First-principles data

When Al2 S1 Se3 Tl2 (No. 156) (-0.8% [1-100] uniaxial strain) is calculated with DFT-HSE06, the calculated energy band gap is 1.3 eV.

We ran DFT-r2SCAN on L12 YPd3 and found that its calculated energy band gap is 0.0 eV. As measured, it has a band gap of 0 eV (a metal, no gap).

When Cd1 Mg1 O4 Zn2 (No. 156) (+0.75% (0001) biaxial strain) is calculated with PBE+D4, the calculated energy band gap is 0.2 eV.

We ran DFT-PBEsol on Al5 Hg1 (No. 187) and found that its calculated energy band gap is 0.0 eV.

When Mg1 Se2 Zn1 (No. 156) (P3m1 ordered phase, 25% dissimilar pairs) is calculated with DFT-PBEsol, the calculated energy band gap is 1.7 eV.

We ran DFT-PBEsol on Ag6 Br3 N1 (No. 225) and found that its calculated energy band gap is 0.0 eV.

When 3C-gallium phosphide (-2% (001) biaxial strain) is calculated with DFT-PBE, the calculated energy band gap is 1.4 eV. Experiment gives GaP (F-43m) a band gap of 2.24 eV (p-type).

When Cl1 Cs1 I2 Sn1 (No. 123) is calculated with DFT-r2SCAN, the calculated energy band gap is 0.6 eV.

When Pb2ZrTiO6 (Pmm2) (at 5 GPa) is calculated with HSEsol (remark: doubtful: the result may have an error that comes from the set-up or the analysis), the calculated energy band gap is 3.4 eV.

We ran DFT-PBEsol on Ta2NbTiN4 (P3m1) (+1% biaxial strain in the (0001) plane, other dimensions held) and found that its calculated energy band gap is 0.0 eV.

When BaCaTi2O6 (P4/mmm) is calculated with GLLB-SC, the calculated energy band gap is 3.9 eV.

When Si5 Sn1 (No. 11) is calculated with DFT-PBEsol (remark: doubtful: the gap is so narrow that the bands may be crossed or inverted), the calculated energy band gap is 0.1 eV.

When beta-gallium nitride (uniaxial [001] strain of +2.4%, laterally clamped) is calculated with DFT-HSE06, the calculated energy band gap is 2.6 eV. Measurements on unstrained GaN (zincblende, F-43m) find a band gap of 3.3 eV (0 K).

We ran DFT-HSE06 on Al3 As5 Ga3 Sb1 (No. 156) (+2% (0001) biaxial strain, out-of-plane dimension fixed) and found that its calculated energy band gap is 0.5 eV.

We ran GW (G0W0@PBE) on 2H-molybdenum ditelluride (No. 194) (+2% (0001) biaxial strain) and found that its calculated energy band gap is 0.9 eV. Measurements on unstrained MoTe2 (2H, P63/mmc) find a band gap of 0.88 eV (300 K, infrared measurement at ambient conditions).

When Sn3MgO4 (Amm2) (+0.8% biaxial strain in the (001) plane) is calculated with LAK, the calculated energy band gap is 1.3 eV.

We ran GW (G0W0@PBE) on rocksalt barium sulfide (-1% [001] uniaxial strain) and found that its calculated energy band gap is 3.4 eV. In the lab, unstrained BaS (Fm-3m) shows a band gap of 3.81 eV (an indirect gap, at an unstated temperature).

When Mn1 Ru1 (No. 221) is calculated with DFT (LDA), the calculated energy band gap is 0.0 eV.

When Nb1 Ni2 Sc1 (No. 6) (+1.5% [001] uniaxial strain) is calculated with DFT-PBE, the calculated energy band gap is 0.0 eV.

We ran HSE06@PBE on a freestanding sheet of Sb2 Se1 Te2 and found that its calculated energy band gap is 1.2 eV.

We ran optB86b-vdW on Hf1 O8 Si3 (No. 160) and found that its calculated energy band gap is 4.3 eV.

When Ga1 In3 Se4 (No. 6) (uniaxial [100] strain of -3.6%, laterally clamped) is calculated with HSE06@PBE, the calculated energy band gap is 1.2 eV.

We ran HSE06@PBE on Al1 Ga1 N2 (No. 156) and found that its calculated energy band gap is 4.0 eV.

We ran HSE06@PBE on Al1 Ga5 P6 (No. 8) (+2% (100) biaxial strain) and found that its calculated energy band gap is 2.0 eV.

We ran DFT-HSE06 on B5P3As2 (R3m) (-1.5% uniaxial strain along [0001]) and found that its calculated energy band gap is 1.8 eV.

We ran HSE06@PBE on a freestanding sheet of S1 Sb2 Se1 Te1 (biaxially strained in plane by +4.5%) and found that its calculated energy band gap is 1.0 eV.

We ran HSE03 on alpha-iron phosphate (No. 152) (remark: not the ground state) and found that its calculated energy band gap is 3.8 eV.

We ran DFT-r2SCAN on CuZn2As2O8 (P-1) (+2.25% biaxial strain in the (010) plane) and found that its calculated energy band gap is 1.5 eV.

We ran DFT-HSE06 on Mo2 Se3 Te1 (No. 156) and found that its calculated energy band gap is 1.0 eV. In experiments on Mo2 Se3 Te1 (alloy, P63/mmc), the optical gap is 1.42 eV (1 layer, photoluminescence peak).

When 2H-germanium (-1% (0001) biaxial strain) is calculated with PBE+rVV10L, the calculated energy band gap is 0.0 eV.

When B2 Nb1 Ta1 (No. 9) is calculated with rSCAN, the calculated energy band gap is 0.0 eV.

When Mg1 Mo1 O6 Pb2 (No. 225) is calculated with LAK, the calculated energy band gap is 2.1 eV.